First-principles data

AuCu3-type In3Sc in Pm-3m by PET-OMAD-S (machine-learned potential) => shear modulus (VRH average) 26.52 GPa, isotropic Young's modulus in the Voigt–Reuss–Hill (VRH) scheme 69.76 GPa, elastic constant C11 95.53 GPa, elastic constant C12 46.62 GPa, elastic constant C44 28.00 GPa, VRH Poisson's ratio 0.315
cubic barium fluoride by PET-OMAD-S (machine-learned potential) => shear modulus (VRH average) 22.17 GPa, isotropic Young's modulus in the Voigt–Reuss–Hill (VRH) scheme 59.57 GPa, elastic constant C11 91.61 GPa, elastic constant C12 49.42 GPa, elastic constant C44 22.91 GPa, VRH Poisson's ratio 0.344; vs experiment: shear modulus 25.5 GPa, Young's modulus 65.3 GPa (single crystal, in the (111) plane, from single-crystal elastic compliances), C11 91.99 GPa (single crystal, 298 K), C12 41.57 GPa (single crystal, 298 K), C44 25.4 GPa (300 K), Poisson's ratio 0.307 (298 K, Hill average of single-crystal elastic constants)
PtNa2H4 in I4/mmm, biaxially strained by +2% in the (001) plane by PBEsol => shear modulus (VRH average) 12.58 GPa, isotropic Young's modulus in the Voigt–Reuss–Hill (VRH) scheme 31.72 GPa, elastic constant C11 46.97 GPa, elastic constant C12 8.19 GPa, elastic constant C13 10.96 GPa
silicon-I, pressurized to 4 GPa by PBEsol => shear modulus (VRH average) 62.46 GPa, isotropic Young's modulus in the Voigt–Reuss–Hill (VRH) scheme 157.6 GPa, elastic constant C11 173.0 GPa, elastic constant C12 79.05 GPa, elastic constant C44 75.58 GPa; vs experiment: Si (Fd-3m) at ambient pressure: shear modulus 66.7 GPa (298 K, Voigt-Reuss-Hill average), Young's modulus 165 GPa; Si (cubic, Fd-3m) at ambient pressure: C44 79.6 GPa (single crystal, 298 K); Si (diamond cubic, Fd-3m) at ambient pressure: C11 165.7 GPa (single crystal, 300 K, picosecond acoustics phonon imaging), C12 63.9 GPa (single crystal, 300 K, picosecond acoustics phonon imaging)